Simulation summary

When Hf$_{3}$Zr$_{2}$TiGe$_{3}$ in Amm2 is calculated with MACE-MPA-0 (machine-learned potential), the formation energy is -0.64 eV atom⁻¹.

When an I substitutional on Te (next to 2 Bi, 3 In and 1 Sb) in In$_{2}$BiSbTe$_{4}$ in P2/m (1/16 substitution) is calculated with DFT-HSE06 (remark: doubtful: it includes the strain energy of another functional's geometry), the ΔE$_{sub}$ is 0.40 eV.

When a neutral Mg-on-Zn antisite in MgZnS$_{2}$ in I$\bar{4}$2d (32-atom supercell, elemental reference states) is calculated with DFT-PBEsol, the E$_{f}$ is -1.15 eV.

We ran DFT-r2SCAN on ErCrO4 in I41/a and found that its V/N is 11.6 A^3/atom. Experiment gives ErCrO4 (I41/amd) a volume of 12.84 Å³/atom (diffraction).

We ran DFT-r2SCAN on a neutral Au vacancy (5-fold site) in Ba2PdAu3Zn4 in P-4m2 (30-atom cell) and found that its DOS near E$_{F}$ (about ±0.4 eV) is 0.422 states/eV per atom.

When a 2D sheet of SnSSe in P6$_{3}$mc (4-layer) is calculated with r²SCAN+D3(BJ), the hole effective mass (harmonic mean over directions) is 0.421 m_e.

We ran DFT-PBEsol on CuSnSbSe$_{3}$ in P2$_{1}$/m and found that its calculated widest gap in the density of states around E$_{F}$ is 0.270 eV and its calculated E$_{LUMO}$ − E$_{HOMO}$ is 0.270 eV.

We ran DFT-PBEsol on a Ge substitutional on vanadium in Cu3Au-type VPt$_{3}$ (1/8 substitution) (remark: doubtful) and found that its total spin magnetic moment of the cell is 8.521 μB.

We ran DFT-HSE06 on a film, in (100) orientation, of Sr$_{2}$CoPtO$_{6}$ (approximately 8 Å thick) and found that its calculated bandgap is 0.00 eV.

When IrPtNi$_{4}$Al$_{6}$ in P1 is calculated with r²SCAN+SOC, the DOS near E$_{F}$ (about ±0.4 eV) is 0.374 states/eV per atom.

When Ba$_{3}$UFeSe$_{6}$ in R$\bar{3}$c is calculated with DFT-PBEsol (remark: not the ground state), the DOS near E$_{F}$ (about ±0.4 eV) is 0.850 states/eV per atom, the spin polarisation in the vicinity of the Fermi level is 34.04 % and the max. atomic spin moment m$_{s}$ is 2.907 μB.

We ran vdW-DF-C09 on a Cu substitutional on Ga in gallium phosphide (GaP) (1/27 substitution) (remark: doubtful: the moment doesn't fit the electron count, so bands are partly filled on this k-mesh) and found that its total spin magnetic moment of the cell is 0.740 μB and its max. atomic spin moment m$_{s}$ is 0.123 μB.

When a neutral K vacancy defect (site 2 of 2) in K$_{3}$In$_{2}$Br$_{5}$ in I4/mmm (30 atoms/cell) is calculated with DFT-HSE06, the calculated widest gap in the density of states around E$_{F}$ is 1.832 eV and the calculated E$_{LUMO}$ − E$_{HOMO}$ is 0.000 eV.

We ran DFT-PBEsol on a Ga substitutional on Cd in Na$_{2}$YbCdSb$_{2}$ in Pmc2$_{1}$ (1/4 substitution) and found that its calculated E$_{LUMO}$ − E$_{HOMO}$ is 0.000 eV.

When a neutral Ti vacancy defect in ScTi$_{2}$Al$_{4}$ in I4/mmm (28 atoms/cell) is calculated with DFT-r2SCAN, the mean radial displacement of the defect's first coordination shell (positive outward) is -0.037 Å and the maximum host-atom displacement is 0.098 Å.

When the (100) face of Cu$_{2}$SiTe$_{3}$ in Imm2 (4.2 Å thick film) is calculated with DFT-r2SCAN, the valence band maximum below the vacuum level is 4.75 eV.

We ran DFT-r2SCAN on Mg substituting for Mn in Mn2Al in I4/mmm (1 in 18) and found that its lattice parameter along the a axis is 2.820 Å, its lattice parameter c is 8.743 Å, its average bond length at the dopant site (8 nearest neighbors) is 2.508 Å and its relative change in mean atomic volume is 2.604 %.

We ran PET-OMat-S (machine-learned potential) on a Zr substitutional on Hf (next to 12 Al, 1 Hf and 3 Ti) in Hf$_{3}$TiAl$_{8}$ in R3m (1/12 substitution) and found that its ΔE$_{sub}$ is -0.30 eV.

When a W substitutional on Ge in magnesium metagermanate ilmenite (1/8 substitution) is calculated with r²SCAN+D3(BJ)-ATM, the total spin magnetic moment of the cell is 2 μB and the max. atomic spin moment m$_{s}$ is 1.042 μB.

We ran DFT-r2SCAN on MgZr$_{6}$Al in P4/mmm and found that its DOS near E$_{F}$ (about ±0.4 eV) is 0.886 states/eV per atom.

When MgFe2 in Fd-3m is calculated with DFT-r2SCAN, the DOS near E$_{F}$ (about ±0.4 eV) is 0.769 states/eV per atom, the spin polarisation in the vicinity of the Fermi level is -53.84 % and the max. atomic spin moment m$_{s}$ is 2.746 μB.

We ran HSE12s on an Os substitutional on Co in Ca$_{2}$CoNiN$_{2}$ in Pmmm (1/4 substitution) (remark: doubtful) and found that its total spin magnetic moment of the cell is 9 μB.

We ran DFT-r2SCAN on the (110) face of CoNi$_{4}$Al$_{5}$ in C2/m (7.6 Å thick film) and found that its E$_{vac}$ − E$_{F}$ is 4.57 eV.

When SmAg2Si2 in No. 69 is calculated with DFT-HSE06, the DOS near E$_{F}$ (about ±0.4 eV) is 0.454 states/eV per atom and the max. atomic spin moment m$_{s}$ is 5.675 μB.

When Cd substituting for Al (site 6 of 7) in Al7P5As2 in Cm (1 in 21) is calculated with DFT-HSE06, the calculated widest gap in the density of states around E$_{F}$ is 2.041 eV and the calculated E$_{LUMO}$ − E$_{HOMO}$ is 0.000 eV.

We ran DFT-HSE06 on an Ag substitutional on Ga in wurtzite gallium arsenide in P6$_{3}$mc (1/18 substitution) and found that its calculated widest gap in the density of states around E$_{F}$ is 0.945 eV and its calculated E$_{LUMO}$ − E$_{HOMO}$ is 0.000 eV. In the lab, undoped GaAs (phase not stated) shows a band gap of 1.42 eV (298 K, direct, high purity).

When Cl substituting for O in AgNCO in Cmcm (8.33% Cl) is calculated with DFT (LDA) (remark: doubtful), the total spin magnetic moment of the cell is 0.214 μB and the max. atomic spin moment m$_{s}$ is 0.039 μB.

We ran DFT-r2SCAN on the (11$\bar{2}$0) face of InGaPSb in P3m1 (4.2 Å thick film) and found that its conduction band minimum below the vacuum level is 3.84 eV.

We ran DFT-PBEsol on Ba substituting for Sr in Sr2IrAuC in P4/mmm (1 in 12) and found that its DOS near E$_{F}$ (about ±0.4 eV) is 0.360 states/eV per atom.

When the (110) face of CaMgAgGa in F$\bar{4}$3m (7.3 Å thick film) is calculated with DFT (LDA), the DOS near E$_{F}$ (about ±0.2 eV) is 0.552 states/eV per atom.

When La$_{2}$PtPd$_{2}$ in Immm is calculated with DFT-PBEsol, the frequency of the lowest Γ-point optical mode (negative values denote imaginary frequencies) is 67.52 cm-1.

When a Sc substitutional on In in indium germanate (In$_{2}$Ge$_{2}$O$_{7}$) in Fd$\bar{3}$m (1/8 substitution) is calculated with SevenNet-l3i5+D3(BJ) (machine-learned potential), the ΔE$_{sub}$ is -4.89 eV.